DFT results

- TiAgS<sub>2</sub> (P-3m1, trigonal): PBEsol mean density of states in a window of roughly ±0.2 eV centred on E<sub>F</sub> 0.621 states/eV per atom, average Fermi velocity 3.363 10⁵ m/s, direction-averaged Drude plasma frequency 3.676 eV, in-plane Drude plasma frequency 4.229 eV, Drude ħω_p (c-axis component) 2.184 eV, bulk resistivity × MFP, directional mean 14.14 10⁻¹⁶ Ω m²
- Nb2W2C3 (I4/mmm): optB88-vdW mean density of states in a window of roughly ±0.2 eV centred on E<sub>F</sub> 0.520 states/eV per atom
- LuTl3 (Pm-3m): PBEsol (remark: doubtful) mean density of states in a window of roughly ±0.2 eV centred on E<sub>F</sub> 0.436 states/eV per atom, average Fermi velocity 7.532 10⁵ m/s
- NiCuAl (I4mm): PBE mean density of states in a window of roughly ±0.2 eV centred on E<sub>F</sub> 0.446 states/eV per atom, average Fermi velocity 6.598 10⁵ m/s
- 9R lithium (R-3m, rhombohedral), under +1.12% shear between [11-20] and [0001]: r2SCAN mean density of states in a window of roughly ±0.2 eV centred on E<sub>F</sub> 0.458 states/eV per atom, average Fermi velocity 8.509 10⁵ m/s, direction-averaged Drude plasma frequency 6.782 eV, bulk resistivity × MFP, directional mean 9.783 10⁻¹⁶ Ω m², energy difference ΔE with respect to the unstrained lattice 0.043 meV atom⁻¹, shearing stress (τ) 0.057 GPa [experimental value: unstrained Li (Im-3m): plasma energy = 6.4 eV (Drude fit to optical data)]
- AgZr<sub>2</sub> (I4/mmm, tetragonal), under biaxial strain of +1.5% in the (001) plane: PBEsol mean density of states in a window of roughly ±0.2 eV centred on E<sub>F</sub> 0.580 states/eV per atom, average Fermi velocity 4.151 10⁵ m/s, direction-averaged Drude plasma frequency 3.902 eV, in-plane Drude plasma frequency 3.784 eV, Drude ħω_p (c-axis component) 4.128 eV, bulk resistivity × MFP, directional mean 16.04 10⁻¹⁶ Ω m²
- AlZn (Fd-3m, cubic): PBE (remark: doubtful) mean density of states in a window of roughly ±0.2 eV centred on E<sub>F</sub> 0.351 states/eV per atom
- AlRu<sub>2</sub>Mo<sub>3</sub> (P4/mmm, tetragonal): vdW-DF-C09 mean density of states in a window of roughly ±0.2 eV centred on E<sub>F</sub> 0.742 states/eV per atom
- Al<sub>3</sub>S<sub>2</sub> (R32, rhombohedral): LDA mean density of states in a window of roughly ±0.2 eV centred on E<sub>F</sub> 0.381 states/eV per atom, C<sub>11</sub> 56.10 GPa, C<sub>12</sub> 69.88 GPa, C<sub>13</sub> 14.23 GPa, C<sub>33</sub> 91.93 GPa, C<sub>44</sub> -3.40 GPa
- osmium (P6<sub>3</sub>/mmc, hexagonal): PBE mean density of states in a window of roughly ±0.2 eV centred on E<sub>F</sub> 0.619 states/eV per atom, average Fermi velocity 7.714 10⁵ m/s, direction-averaged Drude plasma frequency 8.351 eV, in-plane Drude plasma frequency 7.852 eV, Drude ħω_p (c-axis component) 9.270 eV, bulk resistivity × MFP, directional mean 5.598 10⁻¹⁶ Ω m²
- A15 AuV<sub>3</sub> (Pm-3n, cubic): vdW-DF-C09 mean density of states in a window of roughly ±0.2 eV centred on E<sub>F</sub> 1.779 states/eV per atom
- TaHfCN (P4/mmm, tetragonal): LDA mean density of states in a window of roughly ±0.2 eV centred on E<sub>F</sub> 0.314 states/eV per atom, average Fermi velocity 9.040 10⁵ m/s
- WC-type molybdenum phosphide, at a pressure of 2 GPa: PBE mean density of states in a window of roughly ±0.2 eV centred on E<sub>F</sub> 0.402 states/eV per atom, average Fermi velocity 6.045 10⁵ m/s
- SrCd2Si2 (P-3m1): PBEsol mean density of states in a window of roughly ±0.2 eV centred on E<sub>F</sub> 0.611 states/eV per atom, direction-averaged Drude plasma frequency 4.430 eV, in-plane Drude plasma frequency 4.511 eV, Drude ħω_p (c-axis component) 4.264 eV, bulk resistivity × MFP, directional mean 14.44 10⁻¹⁶ Ω m², basal-plane resistivity scaling figure of merit (ρ<sub>0λ</sub>) 13.82 10⁻¹⁶ Ω m²
- gamma-titanium aluminide, +2% strain along [110], no Poisson relaxation: RPBE mean density of states in a window of roughly ±0.2 eV centred on E<sub>F</sub> 0.934 states/eV per atom, average Fermi velocity 3.612 10⁵ m/s, direction-averaged Drude plasma frequency 4.702 eV, bulk resistivity × MFP, directional mean 9.122 10⁻¹⁶ Ω m², energy difference ΔE with respect to the unstrained lattice 3.154 meV atom⁻¹, uniaxial stress (+ tensile, − compressive) 3.295 GPa
- VZr2N3 (I4/mmm), on the lattice of HfZr2N3: PBEsol mean density of states in a window of roughly ±0.2 eV centred on E<sub>F</sub> 0.558 states/eV per atom, degree of spin polarisation around E<sub>F</sub> 36.82 %, maximum local spin moment 1.336 Bohr magnetons
- CsN<sub>2</sub> (I4/mmm, tetragonal): PBEsol mean density of states in a window of roughly ±0.2 eV centred on E<sub>F</sub> 0.624 states/eV per atom, average Fermi velocity 3.822 10⁵ m/s, direction-averaged Drude plasma frequency 3.487 eV, in-plane Drude plasma frequency 2.991 eV, Drude ħω_p (c-axis component) 4.312 eV, bulk resistivity × MFP, directional mean 18.19 10⁻¹⁶ Ω m²
- Au5Pd (R32): PBEsol mean density of states in a window of roughly ±0.2 eV centred on E<sub>F</sub> 0.315 states/eV per atom, direction-averaged Drude plasma frequency 7.590 eV, in-plane Drude plasma frequency 7.847 eV, Drude ħω_p (c-axis component) 7.048 eV, bulk resistivity × MFP, directional mean 9.123 10⁻¹⁶ Ω m², basal-plane resistivity scaling figure of merit (ρ<sub>0λ</sub>) 8.614 10⁻¹⁶ Ω m²
- δ-titanium hydride (Fm-3m, cubic): PBEsol mean density of states in a window of roughly ±0.2 eV centred on E<sub>F</sub> 0.561 states/eV per atom, average Fermi velocity 1.952 10⁵ m/s, direction-averaged Drude plasma frequency 2.962 eV, bulk resistivity × MFP, directional mean 10.63 10⁻¹⁶ Ω m²
- CuRhCoMo (I-4m2, tetragonal): PBE mean density of states in a window of roughly ±0.2 eV centred on E<sub>F</sub> 0.833 states/eV per atom, average Fermi velocity 3.041 10⁵ m/s
- MoTa (Pm-3m, cubic), same cell size and shape as WMo: PBEsol mean density of states in a window of roughly ±0.2 eV centred on E<sub>F</sub> 0.520 states/eV per atom, average Fermi velocity 8.987 10⁵ m/s, direction-averaged Drude plasma frequency 8.684 eV, bulk resistivity × MFP, directional mean 6.289 10⁻¹⁶ Ω m²
- Cu<sub>5</sub>Ca (P6/mmm, hexagonal), same cell size and shape as SrCu<sub>5</sub>: PBEsol mean density of states in a window of roughly ±0.2 eV centred on E<sub>F</sub> 0.413 states/eV per atom
- AlBaGe (I4<sub>1</sub>md, tetragonal): r2SCAN mean density of states in a window of roughly ±0.2 eV centred on E<sub>F</sub> 0.581 states/eV per atom
- rock-salt TiC (Fm-3m), -1.6% biaxial strain in the (001) plane: r2SCAN mean density of states in a window of roughly ±0.2 eV centred on E<sub>F</sub> 0.128 states/eV per atom, direction-averaged Drude plasma frequency 3.799 eV, in-plane Drude plasma frequency 3.815 eV, Drude ħω_p (c-axis component) 3.767 eV, bulk resistivity × MFP, directional mean 23.82 10⁻¹⁶ Ω m², basal-plane resistivity scaling figure of merit (ρ<sub>0λ</sub>) 23.66 10⁻¹⁶ Ω m²
- CuAl (P4/nmm, tetragonal), same cell size and shape as TiCu: PBE mean density of states in a window of roughly ±0.2 eV centred on E<sub>F</sub> 0.311 states/eV per atom, average Fermi velocity 8.179 10⁵ m/s
- fluorite-type Ga<sub>2</sub>Au, [001] axis strained uniaxially by -2.4%: WC mean density of states in a window of roughly ±0.2 eV centred on E<sub>F</sub> 0.309 states/eV per atom, average Fermi velocity 11.26 10⁵ m/s, energy difference ΔE with respect to the unstrained lattice 1.339 meV atom⁻¹, uniaxial stress (+ tensile, − compressive) -0.998 GPa
- Ti2NbCN2 (I4/mmm), on the lattice of Ti2HfCN2: optB86b-vdW mean density of states in a window of roughly ±0.2 eV centred on E<sub>F</sub> 0.382 states/eV per atom
- MoNb<sub>2</sub> (P-3m1, trigonal): PBE mean density of states in a window of roughly ±0.2 eV centred on E<sub>F</sub> 0.910 states/eV per atom, average Fermi velocity 5.187 10⁵ m/s
- HfRuTi2N4 (P4mm): PBEsol mean density of states in a window of roughly ±0.2 eV centred on E<sub>F</sub> 0.527 states/eV per atom
- ZrW3N4 (Pm-3m), on the lattice of ZrTi3N4: PBEsol (remark: doubtful) mean density of states in a window of roughly ±0.2 eV centred on E<sub>F</sub> 0.517 states/eV per atom
- hafnium dibromide (Fm-3m, cubic): LDA mean density of states in a window of roughly ±0.2 eV centred on E<sub>F</sub> 1.495 states/eV per atom, direction-averaged Drude plasma frequency 3.129 eV, bulk resistivity × MFP, directional mean 11.71 10⁻¹⁶ Ω m²
- RuSi (P63/mmc): r2SCAN mean density of states in a window of roughly ±0.2 eV centred on E<sub>F</sub> 0.491 states/eV per atom, ΔE relative to the CsCl-type structure 239.8 meV atom⁻¹